HSE12 gives CsRbV2N4 (F-43m) (-3.6% biaxial strain in the (001) plane) a calculated smallest direct gap of 1.487 eV. r²SCAN predicts that hexagonal URe2 has a volume of 18 Å³/atom. In the lab, URe2 (P63/mmc) shows a volume of 18.24 Å³/atom (diffraction). r2SCAN+D3(BJ) predicts that Ga2PAs (R-3m) (remark: doubtful: it includes the strain energy of another functional's geometry) has an energy of formation of -0.3 eV/atom. r²SCAN predicts that CsNaPdSi2 (P-6m2, No. 187) has an energy of formation of 0.0 eV/atom. MACE-MPA-0 (machine-learned potential) gives Sc5Co4Pd (P4/mmm, No. 123) (-3% biaxial strain in the (001) plane) a volume of 15 Å³/atom. HSE06 predicts that MgB4 (Pnma) (+3.6% biaxial strain in the (001) plane, other dimensions held) has a mean distance to the nearest neighbour of 1.882 Å, a shortest distance from Mg to its first shell of neighbours of 2.399 Å and a longest distance from Mg to its first shell of neighbours of 2.503 Å. HSE06 predicts that Hg2MgSTe2 (I-4m2, No. 119) (+1% biaxial strain in the (110) plane, other dimensions held) has a mean distance to the nearest neighbour of 2.719 Å, a shortest distance from S to its first shell of neighbours of 2.643 Å and a longest distance from S to its first shell of neighbours of 2.643 Å. r²SCAN gives CsCdInCl6 (P312, No. 149) a mean electron mass of 0.71 m_e.